Computed values

CaCdO2 (P4/mmm, No. 123) | DFT-PBE (remark: doubtful: it includes the strain energy of another functional's geometry) | formation energy from the elements: -1.97 eV atom⁻¹
InAlO3 (Pm-3m, No. 221) | DFT-PBE | formation energy from the elements: -1.84 eV atom⁻¹
AlB7N8 (Cm, No. 8) | WC (remark: doubtful: it includes the strain energy of another functional's geometry) | formation energy from the elements: -1.31 eV atom⁻¹
B5AlSb6 (Cm, No. 8) | SevenNet-0 (machine-learned potential) | formation energy from the elements: 0.32 eV atom⁻¹
HgZnS2 (P6_3mc, No. 186) | PET-OMAD-S (machine-learned potential) | formation energy from the elements: -0.47 eV atom⁻¹
hafnium titanate (R-3m, No. 166) | DFT-PBEsol | formation energy from the elements: -3.21 eV atom⁻¹ [expt.: HfTiO4 (orthorhombic alpha-PbO2 type, disordered, Pbcn): formation enthalpy -2034 kJ/mol (powder, 298 K, oxide-melt solution calorimetry with tabulated oxide enthalpies)]
tetragonal WSi2 (I4/mmm) | LAK (remark: doubtful: it includes the strain energy of another functional's geometry) | formation energy from the elements: -0.22 eV atom⁻¹ [expt.: formation enthalpy -22 kcal/mol (C11 tetragonal)]
Fe2Co (I4/mmm) | DFT-PBEsol (remark: not the ground state) | formation energy from the elements: 0.09 eV atom⁻¹
Ta6C5 (C2/m, No. 12) | PET-OMat-S (machine-learned potential) | formation energy from the elements: -0.68 eV atom⁻¹
CuZnF4 (Cmmm) | SevenNet-0 (machine-learned potential) | formation energy from the elements: -1.86 eV atom⁻¹
Sn2ZrTiO6 (Pmm2, No. 25) | DFT (r2SCAN) | formation energy from the elements: -2.52 eV atom⁻¹
CsCl-type CaHg (Pm-3m, No. 221) | PBE+D3 | formation energy from the elements: -0.56 eV atom⁻¹ [expt.: formation enthalpy -114 kJ/mol (298 K, Knudsen effusion mass spectrometry)]
FePt9 (P-6m2, No. 187) | PET-OMat-S (machine-learned potential) | formation energy from the elements: -0.02 eV atom⁻¹
Ta2V3CN4 (P3m1, No. 156) | DFT-PBE | formation energy from the elements: -0.93 eV atom⁻¹
CsRbSnCl6 (F-43m, No. 216) | DFT-PBEsol | formation energy from the elements: -1.57 eV atom⁻¹
TaWGe4 (Cmmm, No. 65) | RPBE (remark: doubtful: it includes the strain energy of another functional's geometry) | formation energy from the elements: 0.07 eV atom⁻¹
GaSb (P63/mmc) | DFT-PBEsol | formation energy from the elements: 0.05 eV atom⁻¹ [expt.: GaSb (F-43m): formation enthalpy -41.8 kJ/mol (298 K)]
TaMo3Se8 (P-6m2, No. 187) | DFT-PBE (remark: doubtful: it includes the strain energy of another functional's geometry) | formation energy from the elements: -0.69 eV atom⁻¹
cubic Laves phase CaAl2 | DFT (LDA) | formation energy from the elements: -0.37 eV atom⁻¹ [expt.: formation enthalpy -100 kJ/mol]
TiNbAl2 (P4/mmm) | DFT-PBE | formation energy from the elements: -0.35 eV atom⁻¹
alpha-PbO2-type titanium dioxide | DFT-PBEsol (remark: doubtful: it includes the strain energy of another functional's geometry) | formation energy from the elements: -3.09 eV atom⁻¹ [expt.: TiO2 (phase not stated): formation enthalpy -944 kJ/mol (298 K)]
Al2PBi (R-3m) | revPBE+D3(BJ) | formation energy from the elements: -0.10 eV atom⁻¹
Hf2Ta3C5 (C2/m, No. 12) | AM05 (remark: doubtful: it includes the strain energy of another functional's geometry) | formation energy from the elements: -0.81 eV atom⁻¹
TiNbO4 (P-42_1m, No. 113) | DFT (r2SCAN) (remark: doubtful) | formation energy from the elements: -3.04 eV atom⁻¹
ZrFeAl (Amm2) | DFT-PBE | formation energy from the elements: -0.42 eV atom⁻¹
NbSiO4 (Cmmm, No. 65) | DFT (r2SCAN) | formation energy from the elements: -2.78 eV atom⁻¹
Cu2InAlO4 (Imm2) | DFT-PBEsol | formation energy from the elements: -1.61 eV atom⁻¹
Al2InGa3N3P3 (P31m) | DFT (r2SCAN) | formation energy from the elements: -0.56 eV atom⁻¹
KAsGeO (R3m, No. 160) | MACE-MPA-0 (machine-learned potential) (remark: doubtful: it relaxed to a cell whose proportions differ from the given one's by over 8%) | formation energy from the elements: -0.47 eV atom⁻¹
LaNdCuO4 (I4mm, No. 107) | DFT (r2SCAN) (remark: doubtful: it includes the strain energy of another functional's geometry) | formation energy from the elements: -2.83 eV atom⁻¹
Ga2NP (P3m1, No. 156) | DFT-PBE | formation energy from the elements: -0.19 eV atom⁻¹
Mg4AsI5 (P-62m, No. 189) | SevenNet-l3i5 (machine-learned potential) | formation energy from the elements: -0.92 eV atom⁻¹